DFT results

At the revTPSS level, TiOCl (titanium(III) oxide chloride) (No. 59) (remark: it relaxed far from the starting structure) shows a lattice parameter a of 3.243 Å, a unit cell dimension b of 4.003 Å and a unit cell dimension c of 9.347 Å. Experimentally, it has a = 3.354 Å (295 K, powder X-ray Rietveld refinement, on the paper's own axes).